| crystal | symmetry | case | functional | remark | formation energy [eV/atom] | experiment |
|---|---|---|---|---|---|---|
| CaBAs | C2/m | - | DFT-PBEsol | - | 0.24 | - |
| Hf1 O9 Sn1 Sr3 Zr1 | Amm2, orthorhombic | - | DFT-r2SCAN | doubtful: it includes the strain energy of another functional's geometry | -3.29 | - |
| ZrHfSi2 | P21/m | - | DFT-PBEsol | - | -0.96 | - |
| Li$_{5}$Bi | R32 | - | DFT-PBE | - | -0.28 | - |
| TiPd$_{2}$Zn | P4/mmm | - | DFT-PBEsol | - | -0.57 | - |
| ZrSc5GaTe2 | Amm2 | - | DFT-r2SCAN | - | -0.82 | - |
| K$_{2}$NaLiTa$_{4}$O$_{12}$ | Amm2 | - | PW91 | doubtful: it includes the strain energy of another functional's geometry | -2.74 | - |
| Mg$_{4}$GaBi | R-3m | - | DFT-PBEsol | - | -0.16 | - |
| Pb$_{8}$C$_{6}$SnGe | F-43m | - | DFT-PBE | - | 1.32 | - |
| HfZrTiSiO8 | Imm2 | - | DFT-PBEsol | - | -3.18 | - |
| Sn3Si5Ge4 | P31m | - | DFT-PBEsol | - | 0.12 | - |
| TiNb7N8 | Pmm2 | - | SCAN | doubtful: it includes the strain energy of another functional's geometry | -1.41 | - |
| Mn2FeSn | Ama2 | - | DFT (LDA) | doubtful: it includes the strain energy of another functional's geometry | 0.13 | - |
| HfSSe | P-3m1 | freestanding sheet, 1L nanosheet | SevenNet-l3i5+D3(BJ) (machine-learned potential) | - | -1.42 | - |
| MgSnGeO$_{5}$ | Amm2 | - | DFT-PBE | - | -1.83 | - |
| BaSnPCl | R3m | - | LAK | doubtful: it includes the strain energy of another functional's geometry | -1.31 | - |
| TaNb$_{2}$CN$_{2}$ | Immm | - | RPBE | doubtful: it includes the strain energy of another functional's geometry | -0.89 | - |
| CoNiGeSi | Pmc21 | - | DFT-PBEsol | - | -0.47 | - |
| Rb$_{2}$N$_{2}$O$_{3}$S$_{3}$ | Pm | - | AM05 | - | -0.61 | - |
| SiGeO$_{4}$ | Cmmm | - | DFT-PBE | - | -2.04 | - |
| K$_{2}$PdCl$_{4}$ | P4/mmm | - | PET-MAD-S 1.6 (machine-learned potential) | - | -1.64 | formation enthalpy -1110 kJ/mol (298.15 K, National Bureau of Standards selected thermochemical value) |
| In$_{2}$Ga$_{2}$Te$_{3}$S | R3m | - | MACE-MPA-0+D3(BJ) (machine-learned potential) | - | -0.34 | - |
| Al$_{4}$P$_{2}$NAs | Pm | - | DFT-PBEsol | - | -0.54 | - |
| Mg$_{2}$Zn$_{2}$SnGe$_{3}$O$_{12}$ | R3 | - | MACE-MPA-0 (machine-learned potential) | - | -1.97 | - |
| Au4Zn3Cd | R-3m | - | AM05 | - | -0.11 | - |
| CoNiP$_{2}$ | Pmma | - | DFT-PBE | - | -0.45 | - |
| SrCaSn | Pnma | - | DFT-PBE | doubtful: it includes the strain energy of another functional's geometry | -0.67 | - |
| HfZr$_{3}$S$_{2}$Se$_{4}$Te$_{2}$ | - | freestanding sheet | r²SCAN+rVV10 | doubtful: it includes the strain energy of another functional's geometry | -1.43 | - |
| YScN2 | C2/m | - | DFT-PBEsol | - | -1.93 | - |
| AgAl | R-3m | - | PET-MAD-S 1.6 (machine-learned potential) | - | -0.03 | - |
| In$_{3}$Sb$_{3}$SeTe$_{2}$S$_{6}$ | Cm | - | MS2 | doubtful: it includes the strain energy of another functional's geometry | -0.33 | - |
| GaAl$_{3}$B$_{2}$P$_{6}$ | Cm | - | DFT-PBE | - | -0.34 | - |